First-principles data

TaSi3C4 (space group #156), neutral Ta-on-Si antisite defect (site 1 of 3), 32-atom host supercell, chemical potentials taken from the elemental phases by DFT (LDA) (remark: doubtful: it includes the strain energy of another functional's geometry) -> E_f 1.8 eV
(11-20) ZnSiN2 surface (space group #160), 7.6 Å thick film by DFT (LDA) -> CBM depth below vacuum 4.4 eV
NiCoFe6B8 (space group #6) by DFT-PBEsol -> formation energy from the elements -0.4 eV/atom
Na (space group #229) by DFT-PBE -> atomic volume 36 A^3/atom; vs measured: volume 37.71 Å³/atom (5 K, diffraction)
TiMg2GeO6 (space group #146), neutral Ti-on-Ge antisite defect, 40-atom host supercell, chemical potentials taken from the elemental phases by DFT (r2SCAN) (remark: doubtful: it includes the strain energy of another functional's geometry) -> E_f -4.7 eV
Pb3S2Se (space group #164), neutral O interstitial defect, 36-atom simulation cell by DFT (r2SCAN) -> computed largest eigenvalue gap in the neighborhood of the Fermi level 0.454 eV, computed E_LUMO − E_HOMO 0.454 eV
ThGeTe (space group #139), Sn replacing Ge, doped with 25% tin by DFT (r2SCAN) (remark: doubtful) -> electronic density of states near the Fermi level (within about 0.4 eV) 0.204 states/eV per atom
ordered InSe0.5S0.5 (space group #164) by PBE+D3(BJ)-ATM (remark: without LO-TO splitting) -> highest Γ-point phonon frequency 271 cm^-1
Ge2SbGaTe5 (space group #156), neutral Ge-on-Ga antisite defect, 36-atom simulation cell by vdW-DF-cx -> electronic density of states near the Fermi level (within about 0.4 eV) 0.334 states/eV per atom
α-Al2O3 (space group #167) by HSE06@PBE -> computed band gap E_g 7.7 eV; vs measured: band gap 9.1 eV (corundum, 300 K, normal-incidence specular reflectance)
Al2W3TiC2 (space group #156) by DFT (r2SCAN) -> atomic volume 13 A^3/atom
ordered In0.5Ga0.5Se (space group #164), Ge replacing Ga, -1.2% (0001) epitaxial strain, dopant fraction 1/8 by DFT (LDA) (remark: doubtful: the moment doesn't fit the electron count, so bands are partly filled on this k-mesh) -> total magnetization of the cell 0.627 Bohr magnetons, largest local magnetic moment (spin contribution) 0.110 Bohr magnetons